[HSE06+D3(BJ)] Bi₃SbSe₄Cl₄ [#8]: hole mass (harmonic mean over directions) = 0.707 m_e, shear modulus (Hill average) = 12.25 GPa, Young's modulus (Hill average) = 31.36 GPa, highest zone-centre vibration of the computed cell = 217.0 cm⁻¹, Poisson's ratio (Hill average) = 0.280
[r²SCAN] In₂GaAlSe₆ [#15]: hole mass (harmonic mean over directions) = 1.367 m_e
[LDA] MgAl₂Se₄ [#166], sheet, 1 layer: hole mass (harmonic mean over directions) = 0.506 m_e
[r²SCAN] Ca2CoTeO6 [P21/c] (remark: doubtful: the cell isn't fully relaxed): hole mass (harmonic mean over directions) = 4.238 m_e, largest spin moment on one atom = 2.636 μB; vs measured: ordered moment = 2.37 μB (for Co, 2.2 K, neutron powder diffraction)
[LDA] ScPS4 [P-1], sheet, 2 layers: hole mass (harmonic mean over directions) = 1.722 m_e
[r²SCAN] BaCa₄Te₅ [#12]: hole mass (harmonic mean over directions) = 0.369 m_e
[TPSS] Mg₂NbN₃ [#15]: hole mass (harmonic mean over directions) = 0.634 m_e
[PBEsol] PdPt₂Zn₂O₈ [#5]: hole mass (harmonic mean over directions) = 2.030 m_e, energy of mixing from Pd3Zn2O8 and Pt3Zn2O8 in the C2/m structure = -2.604 meV/atom